Simulation summary

With r2SCAN meta-GGA, we obtain for Ba2TiCrO6 (P3m1, no. 156) a net spin moment of 0.20 μB per atom.
Calculations on rhodochrosite (MnCO3) ((10-10)-plane biaxial strain: -1%) with r2SCAN meta-GGA yield a net spin moment of 0.00 μB per atom.
Calculations on MoReS3Se (P3m1, no. 156) ((0001)-plane biaxial strain: +2.4%) with DFT (PBE) yield a net spin moment of 0.08 μB per atom.
In the lab, Co0.75Mn0.25 (alloy, Fm-3m) shows a saturation moment per atom of 0.5 μB (magnetisation). Calculations on Co3Mn (Pm-3m, no. 221) with TPSS (remark: doubtful) yield a net spin moment of 0.43 μB per atom.
With PW91, we obtain for a sheet of VNbS4 a net spin moment of 0.27 μB per atom.
Calculations on ZnMnO3 (R-3) with PBE+U yield a net spin moment of 0.60 μB per atom.
Calculations on LiCrO2 (C2/m, no. 12) with SCAN yield a net spin moment of 0.00 μB per atom.
With DFT (PBEsol), we obtain for YHfCo11 (Imm2, no. 44) ([001], [010] shear strain component = +1.12%) a net spin moment of 1.12 μB per atom.
Experiment gives Fe (Im-3m) a saturation moment per atom of 2.2 μB (bcc, 0 K). With DFT-LDA, we obtain for bcc Fe (Im-3m) a net spin moment of 2.05 μB per atom.
As measured, Pd3Fe (Cu3Au type, Pm-3m) has a saturation moment per atom of 1 μB (approximate value). With DFT (PBEsol), we obtain for Pd3Fe (C2/m, no. 12) a net spin moment of 1.00 μB per atom.
Calculations on LiPbVF6 (P-31c, no. 163) with r2SCAN meta-GGA yield a net spin moment of 0.22 μB per atom.
With DFT (PBE), we obtain for PtNi2TeO6 (R3) (-2.4% uniaxial strain along [11-20], other dimensions held) a net spin moment of 0.40 μB per atom.
With DFT (PBEsol), we obtain for MnCoAl2 (P4/mmm, no. 123) ((110)-plane biaxial strain: -2.4%) a net spin moment of 0.37 μB per atom.
With DFT-LDA, we obtain for Co9PtNi2 (P4/mmm, no. 123) ((001)-plane biaxial strain: +1.5%) a net spin moment of 1.34 μB per atom.
Calculations on YFe4Co3O12 (Im-3, no. 204) with PBE+U yield a net spin moment of 0.20 μB per atom.
Calculations on Cs2NaMnF6 (Fm-3m, no. 225) with DFT (PBE) yield a net spin moment of 0.40 μB per atom.
Calculations on Pb3Fe2CrO8 (P21) with r2SCAN meta-GGA yield a net spin moment of 0.86 μB per atom.
With MS2, we obtain for a 2D form of FeBi2Se4 a net spin moment of 0.57 μB per atom.
Calculations on Fe4CoPtNi2 (P4mm) with DFT (PBE) yield a net spin moment of 1.83 μB per atom.
With r2SCAN meta-GGA, we obtain for CoNiCu (P3m1, no. 156) a net spin moment of 0.83 μB per atom.
With DFT (PBE), we obtain for MnZnP4 (P2_1/c, no. 14) a net spin moment of 0.00 μB per atom.
With DFT (PBE), we obtain for MnFe4 (I4/mmm) (+2% biaxial strain in the (001) plane) (remark: doubtful) a net spin moment of 1.37 μB per atom.
Calculations on V2TaCrC4 (C2/m, no. 12) with revPBE yield a net spin moment of 0.16 μB per atom.
With r2SCAN meta-GGA, we obtain for TiNbRuCo (P4mm) a net spin moment of 0.45 μB per atom.